Calculated properties

trigonal NbZrGeS6 [P3m1] was studied in TPSS, where its near-Fermi-level density of states (DOS, window half-width ≈ 0.2 eV) equals 0.293 states/eV per atom.

monoclinic InScSe3 [P21/m] was studied in DFT-PBEsol, where its softest optical mode frequency at q = 0 (negative if unstable) equals 25.04 cm^-1.

Within DFT (LDA), tetragonal SnTiZr2 [P4/mmm] is found to have a near-Fermi-level density of states (DOS, window half-width ≈ 0.4 eV) of 1.164 states/eV per atom and a highest Γ-point phonon frequency of the simulation cell of 231.9 cm^-1.

tetragonal CuSr2Ba [P4mm] was studied in DFT-HSE06, where its near-Fermi-level density of states (DOS, window half-width ≈ 0.2 eV) equals 0.919 states/eV per atom.

triclinic ordered CuHgGaTe0.5S2.5 [P1] was studied in DFT-PBEsol, where its softest optical mode frequency at q = 0 (negative if unstable) equals 33.74 cm^-1.

TiAl [P63/mmc] was studied in MS2, where its near-Fermi-level density of states (DOS, window half-width ≈ 0.2 eV) equals 1.040 states/eV per atom and its average Fermi velocity equals 3.184 10⁵ m/s.

rhombohedral ordered CdS0.25Se0.25Te0.5 [R3m] (under biaxial strain of +0.5% in the (0001) plane) was studied in PET-MAD-S 1.6 (machine-learned potential) (remark: without LO-TO splitting), where its ω_max(Γ) equals 264 cm^-1.

orthorhombic Rh2Mo [Immm] was studied in DFT-PBEsol, where its near-Fermi-level density of states (DOS, window half-width ≈ 0.2 eV) equals 1.070 states/eV per atom, its average Fermi velocity equals 3.871 10⁵ m/s, its GH equals 138.6 GPa, its modulus of elasticity (Hill average) equals 359.8 GPa, its Poisson's ratio νH in the Hill approximation equals 0.298 and its isotropic aggregate VP equals 6.362 km/s.

tetragonal Hf2Si (dihafnium silicide) [I4/mcm] (uniaxially strained by +2% along [110], zero transverse strain) was studied in DFT-r2SCAN, where its near-Fermi-level density of states (DOS, window half-width ≈ 0.2 eV) equals 0.333 states/eV per atom, its E(ε) − E(0) equals 6.162 meV atom⁻¹ and its uniaxial stress (+ tensile, − compressive) equals 5.240 GPa.

tetragonal IrNbW2 [P42/mmc] was studied in WC, where its near-Fermi-level density of states (DOS, window half-width ≈ 0.2 eV) equals 1.139 states/eV per atom.

Within DFT-HSE06, M-type yttrium tantalate is found to have a mean atomic volume of 12.2 Å³ per atom. Measurements on YTaO4 (P2/c) find a volume of 12.21 Å³/atom (diffraction).

tetragonal Si4C3Ge [I-42m] (+0.8% [001] uniaxial strain) was studied in DFT-r2SCAN, where its average lateral strain equals -0.194 %.

tetragonal Ru2TbB2 [I4/mmm] was studied in DFT-PBEsol, where its near-Fermi-level density of states (DOS, window half-width ≈ 0.2 eV) equals 1.658 states/eV per atom, its spin polarisation in the vicinity of the Fermi level equals -65.23 % and its largest single-site spin moment (m_max) equals 5.954 μB.

HfSe2 [Pca21] was studied in TPSS (remark: doubtful: it includes the strain energy of another functional's geometry), where its formation enthalpy equals -1.22 eV/atom.

orthorhombic TlCs2Cl3 [Immm] ((001) in-plane biaxial strain of +1.5%, no out-of-plane cell relaxation) was studied in HSE06+BSE, where its binding energy E_bind of the lowest momentum-direct exciton equals 1.329 eV, its energy of the first bright exciton equals 3.790 eV and its refractive index at λ = 589 nm from the Bethe–Salpeter equation equals 1.912.

Within DFT-PBEsol, rhombohedral ordered Mg0.5Hg0.5S [R3m] (remark: doubtful) is found to have a mean electronic dielectric constant ε∞ of 6.986, an average lattice thermal conductivity at room temperature of 3.677 W m⁻¹ K⁻¹, a κL (⊥ c, 300 K) of 4.493 W m⁻¹ K⁻¹, a κph ∥ c at room temperature of 2.046 W m⁻¹ K⁻¹, an average lattice thermal conductivity of the isotopically pure crystal at room temperature of 3.727 W m⁻¹ K⁻¹ and a directionally averaged long-wavelength refractive index of 2.643.

Within SOGGA11, monoclinic InAl3NP2As [Pm] is found to have a formation enthalpy of -0.52 eV/atom.

Si2Te3S [Cm] was studied in optPBE-vdW, where its highest Γ-point phonon frequency of the simulation cell equals 490.6 cm^-1.

Within DFT-r2SCAN, B4PAs2Sb [Pmm2] (+1% biaxial strain in the (100) plane, other dimensions held) is found to have a mean distance to the closest neighbouring atom of 2.083 Å, a min. P–1NN distance of 2.033 Å and a d_max from P to its first coordination shell of 2.035 Å.

tetragonal GaBP2 [P-4m2] (-1% [001] uniaxial strain) was studied in DFT-PBEsol, where its E(ε) − E(0) equals 0.924 meV atom⁻¹ and its uniaxial stress (+ tensile, − compressive) equals -1.875 GPa.

Within DFT-r2SCAN, monoclinic TaRbSCl4 [C2] (under biaxial strain of -2% in the (010) plane) is found to have a total (electronic + ionic) dielectric constant of 6.2.

Rb3K3OTe2 [Fmm2] was studied in DFT-r2SCAN, where its mean K NN distance equals 2.507 Å.

Mg2CdZn3O6 [P3m1] was studied in DFT-PBEsol, where its mean atomic volume equals 10.1 Å³ per atom.

cubic HgTe (mercury telluride) [F-43m] (-1% [111] uniaxial strain) was studied in HSEsol, where its E(ε) − E(0) equals 0.162 meV atom⁻¹ and its uniaxial stress (+ tensile, − compressive) equals -0.466 GPa.

tetragonal Ba2GeO4 (barium orthogermanate) [I4/mmm] (-1% [001] uniaxial strain) was studied in rigid-ion Morse (force field) (remark: without LO-TO splitting), where its ω_max(Γ) equals 678 cm^-1.

Within AK13, tetragonal Hg2Cd2PbSe5 [I-4m2] is found to have a theoretical E_gap of 1.04 eV.

TaPt3Zn2 [P4/mmm] was studied in r²SCAN+D3(BJ)-ATM, where its mean atomic volume equals 14.7 Å³ per atom.

gray selenium ([0001], [1-100] shear strain component = +3.38%) was studied in HSE06+D3(BJ), where its theoretical E_gap equals 1.38 eV. In experiments on unstrained Se (P3121), the band gap is 1.8 eV (298 K).

Within vdW-DF3-opt2, CsAuZnTe2 [Cmme] is found to have a formation enthalpy of -0.55 eV/atom.

monoclinic MgCa3PAsI2 [Pm] was studied in DFT-r2SCAN (remark: without LO-TO splitting), where its ω_max(Γ) equals 300 cm^-1.

rhombohedral Al4In4NAs7 [R3m] was studied in DFT-r2SCAN (remark: without LO-TO splitting), where its ω_max(Γ) equals 706 cm^-1.

rhombohedral ordered In0.5Ga0.5YN2 [R3m] (uniaxially strained by +3.6% along [11-20], zero transverse strain) was studied in DFT-HSE06, where its theoretical Eg (direct) equals 1.532 eV.